Computed values

PBE+D3(BJ) gives the (001) surface plane of α-cristobalite SiO2 (film 8.8 angstroms in thickness) an E_vac − E_CBM of 4.50 eV. In experiments on SiO2 (amorphous), the electron affinity is 0.9 eV (298 K). PBE0@PBE predicts that the (110) surface plane of chalcopyrite MgSiN2 (film 6.5 angstroms in thickness) has a calculated direct gap Eg,dir of 4.718 eV. Measurements on MgSiN2 (Pna21) find a smallest direct gap of 6.35 eV (film, optical transmittance). LDA gives InAs (remark: doubtful) an arithmetic mean of the Voigt and Reuss shear moduli of 20.45 GPa, a Hill Young's modulus EH of 55.11 GPa, an elastic stiffness c11 of 79.58 GPa, an elastic stiffness c12 of 50.41 GPa, an elastic stiffness c44 of 25.66 GPa and a Poisson's ratio (Voigt–Reuss–Hill average) of 0.347. In experiments on it, the shear modulus is 28 GPa, the Young's modulus is 74 GPa, the C11 is 83.3 GPa (cubic, 298 K), the C12 is 45.3 GPa (single crystal, 300 K), the C44 is 39.59 GPa (single crystal, 293 K) and the Poisson's ratio is 0.282 (isotropic average of measured elastic constants). LDA predicts that Ti2NbAl8 (space group Cm, no. 8) (remark: doubtful: it includes the strain energy of another functional's geometry) has an E_f of -0.35 eV per atom. r2SCAN gives ellisite (Tl3AsS3) (space group R3m) an E_f of -0.40 eV per atom. PBEsol gives the (111) surface of vacancy-ordered double perovskite Cs2SnBr6 (space group Fm-3m) (12.5 Å film) a ⟨dNN⟩ of 2.871 Å, a distance between the top and bottom atomic planes of the slab of 9.273 Å and a smallest interatomic separation of 2.614 Å. r²SCAN+D3(BJ) predicts that a sheet of SiS2 (space group P42/nmc) (4 layers) (remark: doubtful) has a hole effective mass (harmonic mean over directions) of 0.625 m0. PBE predicts that a (111) film of Ta (≈10-Å-thick layer) has a calculated bandgap of 0.00 eV. HSE06@PBE predicts that the (100) surface of HfO2 (space group P42/nmc) (7.1 Å film) has a valence band maximum below the vacuum level of 7.04 eV. PBEsol gives the (100) surface plane of KLaTi2O6 (space group I-42m, no. 121) (film 10.9 angstroms in thickness) a valence band maximum below the vacuum level of 6.20 eV. optB88-vdW gives the (10-10) surface plane of HfZr2N3 (space group P-3m1, no. 164) (film 5.6 angstroms in thickness) an average DOS within approximately ±0.2 eV of the Fermi level of 0.506 states/eV per atom. PBE gives the (111) surface of PdCd3 (space group Pm-3m) (4.8 Å film) (remark: doubtful: the k-mesh, or the interpolation on it, may be too coarse) an average DOS within approximately ±0.2 eV of the Fermi level of 0.359 states/eV per atom. LDA+U predicts that Bi_Co in rutile-type CoF2 (substitution level 1/8) (remark: doubtful: the moment doesn't fit the electron count, so bands are partly filled on this k-mesh) has a calculated width of the largest electronic gap close to EF of 2.567 eV and a calculated ε(lowest unoccupied) − ε(highest occupied) of 0.000 eV. revTPSS predicts that Sn substituting for Ti in Hf2TiCN2 (space group P-3m1) (1 in 4) has an average DOS within approximately ±0.4 eV of the Fermi level of 0.350 states/eV per atom. r2SCAN gives a neutral Te vacancy (6-fold site) in a sheet of Sb2Te3 (under -2% of biaxial strain in its plane, 45-atom cell) (remark: doubtful: the moment doesn't fit the electron count, so bands are partly filled on this k-mesh) a net magnetic moment of the simulation cell (spin only) of 0.500 μB and a highest spin moment of any atom of 0.036 μB. rVV10 gives neutral Li_i in α-SnS (space group Pnma, no. 62) (32-atom simulation cell, S-rich chemical potentials) an E_form of -0.31 eV. PBE gives Br_Se in a sheet of SnSe2 (doped with 7.14% bromine) an electron work function of 5.35 eV. r²SCAN+D3(BJ)-ATM predicts that B_C in V2AlC MAX phase (substitution level 1/8) has an average DOS within approximately ±0.4 eV of the Fermi level of 0.512 states/eV per atom. PBE predicts that neutral V_Al (site 1 of 4) in ZnAl6SiN8 (space group Pm, no. 6) (32-site supercell) has a net magnetic moment of the simulation cell (spin only) of 3 μB and a highest spin moment of any atom of 0.531 μB. PBE+D3(BJ) predicts that a sheet of VSnS4 (space group P2/m) (1 layer) has an E_f of -0.56 eV per atom. PBEsol gives rocksalt PbSe (space group Fm-3m, no. 225) an arithmetic mean of the Voigt and Reuss shear moduli of 29.47 GPa, a Hill Young's modulus EH of 74.77 GPa, an elastic stiffness c11 of 135.5 GPa, an elastic stiffness c12 of 12.99 GPa, an elastic stiffness c44 of 17.19 GPa and a Poisson's ratio (Voigt–Reuss–Hill average) of 0.268. In the lab, PbSe (Fm-3m) shows a shear modulus of 26.2 GPa (isotropic average of measured elastic constants), a Young's modulus of 65.2 GPa (300 K, from measured sound speeds, ultrasonic pulse-echo), a C11 of 124 GPa (300 K), a C12 of 19 GPa (300 K), a C44 of 15.91 GPa (298 K) and a Poisson's ratio of 0.28. HSE06@PBE gives neutral In_Al (site 2 of 2) in ordered In0.25Al0.75Sb (space group Pmm2, no. 25) (32-site supercell) a calculated width of the largest electronic gap close to EF of 1.427 eV and a calculated ε(lowest unoccupied) − ε(highest occupied) of 1.427 eV. PBEsol gives the (010) surface plane of IrCS4 (space group P21/c, no. 14) (film 11.3 angstroms in thickness) a ⟨dNN⟩ of 1.879 Å, a distance between the top and bottom atomic planes of the slab of 10.37 Å and a smallest interatomic separation of 1.572 Å. LDA gives rutile MgF2 (space group P42/mnm) a mean atomic volume of 10.7 Å^3/atom. When it is measured, the volume is 10.73 Å³/atom (diffraction).